DFT results

## SnSiC₂ (space group P6₃mc)
DFT (PBE) results
cell volume per atom: 13 Å3/atom

## La₂O₂Se (space group P3̄m1)
DFT (PBEsol) results
cell volume per atom: 20 Å3/atom
measured: volume 20.44 Å³/atom (diffraction)

## AlGaInAs₃ (space group P3m1), (112̄0)-oriented surface, slab thickness = 10.4 Å
DFT (PBE) results
IP: 5.0 eV

## TiHf₃La₄O₁₄ (space group R3̄m)
DFT (r2SCAN) results
calculated electronic band gap: 3.8 eV

## MgZnSc4O8 (space group F-43m)
SevenNet-l3i5 (machine-learned potential) results
E_f: -3.1 eV/atom

## Cd3Mg5S5Se3 (space group Cm)
DFT (PBE) results
cell volume per atom: 26 Å3/atom

## TiZrPb₂O₆ (space group P4mm), neutral Ti on the Pb site (Ti_Pb), simulation box of 30 atoms
DFT (PBE) results
average outward relaxation of the first-neighbor shell around the defect: -0.168 Å
largest atomic shift in the host crystal: 0.309 Å

## wurtzite AlP, (101̄0)-oriented surface, slab thickness = 6.7 Å
DFT (PBEsol) results
calculated minimum direct band gap: 2.022 eV
measured: bulk AlP (F-43m): smallest direct gap 3.62 eV (experimental value from Madelung's handbook)

## MoWSb₂ (space group P6̄m2)
DFT (PBE) results
N(E) within ~0.2 eV of EF: 0.515 states/eV per atom
mean Fermi speed: 4.985 10⁵ m/s
GH: 72.87 GPa
isotropic Young's modulus in the Voigt–Reuss–Hill (VRH) scheme: 187.5 GPa
c11: 190.8 GPa
c12: 86.53 GPa

## MgSb₂O₆ (space group P4₂/mnm), (100)-oriented surface, slab thickness = 4.7 Å
DFT (r2SCAN) results
IP: 8.4 eV

## PtSrSb (space group P6̄m2)
LDA+SOC results
N(E) within ~0.4 eV of EF: 0.497 states/eV per atom

## wurtzite GaSb, (112̄0)-oriented surface, slab thickness = 12.9 Å
DFT (LDA) results
CBM depth below vacuum: 4.2 eV
measured: GaSb (zincblende, F-43m): electron affinity 4.03 eV (298 K)

## Ti₇Hf₂ (space group Amm2)
DFT (PBE) results
remark: doubtful: it includes the strain energy of another functional's geometry
E_f: 0.1 eV/atom

## Ni₃PdRu₄Si₄ (space group Pm), neutral Si vacancy defect (Vac_Si) (next to 6 Ni, 1 Pd and 2 Ru), relative to the pure elements, supercell of 24 atoms
rev-vdW-DF2 results
remark: doubtful: it includes the strain energy of another functional's geometry
E_form: 3.2 eV

## B2NP, (11-20) film, about 7 Å thick (on the ordered crystal's own axes), with As for the outermost P
DFT (PBEsol) results
mean NN distance: 1.636 Å
z_max − z_min of the atomic positions: 6.941 Å
first-neighbor distance from a substitutional site to the film's host atoms: 2.007 Å

## 3R-MoSe₂, nanosheet, 3 layers thick
PBE0@PBE results
calculated minimum direct band gap: 2.694 eV
measured: bulk MoSe2 (P63/mmc): smallest direct gap 1.55 eV (single crystal, 300 K, A exciton transition energy, exciton binding not added, piezoreflectance)

## β-GaS, nanosheet, 1 layer thick
PBE0@PBE results
CBM depth below vacuum: 3.1 eV

## HfZrNbN3 (space group Imm2)
revPBE results
N(E) within ~0.4 eV of EF: 0.328 states/eV per atom

## CdCl2-type CdBr₂, nanosheet, 1 layer thick
DFT (LDA) results
IP: 7.2 eV

## SnHfO₄ (space group Cmmm), biaxially strained by +1.6% in the (100) plane (tetragonal {110})
HSE06@PBE results
calculated max. energy gap near EF: 3.722 eV
calculated energy separation between the highest filled and lowest empty states: 3.722 eV

## hexagonal-diamond Ge, (101̄0)-oriented surface, 6.9-Å-thick slab passivated with hydrogen
DFT (LDA) results
CBM depth below vacuum: 3.1 eV

## CdHgI4 (space group P-4m2), neutral Cd vacancy, 24-atom cell, from the pure elements
PET-MAD-S 1.6+D3(BJ) (machine-learned potential) results
E_form: 3.3 eV

## ScSbSe₂Te (space group R3m), nanosheet, 1 layer thick
PBE+D3(BJ) results
remark: doubtful
IP: 4.6 eV

## TiGa3 (space group Pm-3m), (111) surface, 11.4 Å film
DFT (LDA) results
N(E) within ~0.2 eV of EF: 0.334 states/eV per atom